As measured, CaCuP (P63/mmc) has a hole mass of 0.44 m_e (film). Within a calculation of effective masses (r2SCAN on HSE06's structure, without spin-orbit coupling), CaCuP in P63/mmc is found to have a mh* along the lightest direction of 0.16 m_0, a hole effective mass in the heaviest direction of 0.90 m_0, a vertical energy spacing from the valence band edge to the next band below of 0.00 eV, a minimum CB to CB+1 separation ΔE_min around the CBM of 0.04 eV and a smallest separation ΔE_min to the next band for near-edge hole states of 0.00 eV.

Li2AgP in F-43m was studied in HSE06 hybrid DFT, where its calculated energy gap equals 0.97 eV.

RbAuP in C2/m was studied in r2SCAN+rVV10, where its formation energy per atom equals -0.49 eV per atom.

rhombohedral PbZrO3 in R3c was studied in r2SCAN meta-GGA, where its G-modulus equals 55 GPa and its Young's modulus equals 135 GPa.

Within r2SCAN, of the electrons alone, at long wavelengths, NaBePdBr5 in Pm is found to have an optical birefringence of 0.487 and a refractive index (RI) of 1.983.

Cu2Zr2Te5 in P-3m1 was studied in r2SCAN meta-GGA, where its signed spin polarisation of the current (majority +, minority −) equals 0.0 %, its smallest principal value of the plasma frequency tensor equals 0.31 eV, its maximum plasma frequency over all directions equals 1.83 eV, its product of bulk resistivity and electron mean free path equals 78.5 10⁻¹⁶ Ω m², its best-axis ρλ product equals 53.6 10⁻¹⁶ Ω m² and its rms electron velocity at the Fermi level equals 3.36 10⁵ m/s.

AgInSe2 in R-3m was studied in linear response in PBEsol, where its λep equals 0.79.

AuCrS4 in P2/m was studied in r2SCAN meta-GGA, where its magnetic moment per atom equals 0.00 μB per atom.

Within r2SCAN meta-GGA, CsBr3 in Pnma is found to have a crystal density of 3.83 g/cm3, an E_compound − E_competing phases of -21 meV atom⁻¹ and a cohesive energy per atom of 2.27 eV per atom.

KCa(CO3)F in P-6m2 was studied in r2SCAN meta-GGA, where its high-frequency dielectric constant ε∞ equals 2.33, its frequency of the lowest Γ-point optical mode equals 122 cm⁻¹, its highest optical phonon frequency for q → 0 including the nonanalytic term equals 1557 cm⁻¹ and its average polar-mode frequency ⟨ω⟩ equals 164 cm⁻¹.

Within r2SCAN meta-GGA, LiNi2Al in Fm-3m is found to have a bulk resistivity at room temperature of 6.4 μΩ cm.

Hg3SiS2F6 in P-3m1 was studied in r2SCAN+rVV10, where its magnetic moment per atom equals 0.00 μB per atom.

Within Boltzmann transport at a constant relaxation time (r2SCAN's bands fitted to HSE06's, with spin-orbit coupling), Li4CaAs2 in P63/mmc (temperature: 600, bands: hse06, doping: 20) is found to have a S (p-type, 10²⁰ cm⁻³, 600 K, constant τ) of 168 μV/K, a conductivity effective mass at a hole concentration of 10²⁰ cm⁻³ and 600 K of 0.81 m_0, a Fermi surface complexity factor at 600 K for a hole concentration of 10²⁰ cm⁻³ of 0.9, a p-type PF_max (600 K, τ = 10 fs) of 15.7 μW/(cm K²), a best-axis power factor S²σ at optimal hole doping at 600 K for a relaxation time of 10 fs of 18.7 μW/(cm K²) and a p-type PF_best/PF_worst at 600 K and the optimal doping for the best axis of 1.7.

Within r2SCAN, from the optical spectrum, ZrIn3SiTe in P4/nmm is found to have a plasma frequency of the conduction electrons of 4.41 eV.

Within r2SCAN+rVV10, Na2Hg3PbBi4 in P4/mmm is found to have a formation energy per atom of -0.10 eV per atom.

LiReO4 in I41/a was studied in r2SCAN meta-GGA (remark: without LO-TO splitting), where its top zone-centre optical mode equals 992 cm⁻¹.